DFT results

Experimentally, Mn2GeSe4 (Pnma) has a volume of 23.35 Å³/atom (diffraction).
Task: estimate the r2SCAN+rVV10 result for olivine-type Mn2GeSe4.
Answer: volume 23.0 Å³ per atom

Task: estimate the r2SCAN+U result for the (10-14) facet of MgTi4V7O16 (R-3m).
Answer: ionization potential 3.36 eV

Task: estimate the DFT-r2SCAN result for NaTaWN4 (Pnma).
Answer: formation energy -0.75 eV per atom

Q: What does DFT-r2SCAN give for the (211) facet of Rh7IrAl8 (Pm-3m)?
A: The surface energy is 2.32 J/m².

Q: What does DFT-HSE06 give for TaMoO4 (I41md)?
A: The largest atomic moment is 1.61 μB, the magnetisation is 0.00 T and the lead of parallel spins over the best other order is -36 meV per magnetic atom.

Q: What does DFT-r2SCAN give for Sr5O4 (P-3m1)?
A: The formation energy is -2.60 eV per atom.

Task: estimate the DFT-r2SCAN result for SrCoPdP2 (Cmme).
Answer: formation energy -0.83 eV per atom

Task: estimate the r2SCAN+U result for ZnSn2VO6 (R3).
Answer: shear modulus 68 GPa and Young's modulus 181 GPa

Q: What does DFT-r2SCAN give for Ba3Ni3As4 (C2/m) (no spin)?
A: The volume is 24.6 Å³ per atom.

Task: estimate the HSE06+D3 result for (N3S4)(NO3) (P21/c).
Answer: computed least direct gap 2.90 eV, density 2.18 g/cm³ and energy above competing phases 645 meV/atom

Q: What does r2SCAN+rVV10 give for Ni2Cr2Se5 (C2/m)?
A: The volume is 18.0 Å³ per atom.

Q: What does DFT-r2SCAN give for SrCr3Ga5 (P4/nmm)?
A: The formation energy is -0.25 eV per atom.

Task: estimate the DFT-r2SCAN result for Y6MnTe2 (P-62m).
Answer: density 5.58 g/cm³, energy above competing phases 6 meV/atom, cohesive energy 4.32 eV/atom and states at Fermi level 0.55 per eV per atom

Task: estimate the DFT-r2SCAN result for Zr4C3 (P2/c).
Answer: volume 15.0 Å³ per atom

Task: estimate the DFT-r2SCAN result for Li2Y2FeS5 (Cm).
Answer: formation energy -1.79 eV per atom

Task: estimate the r2SCAN+rVV10 result for the (100) facet of Sc4C3 (I-43d).
Answer: surface energy 2.10 J/m²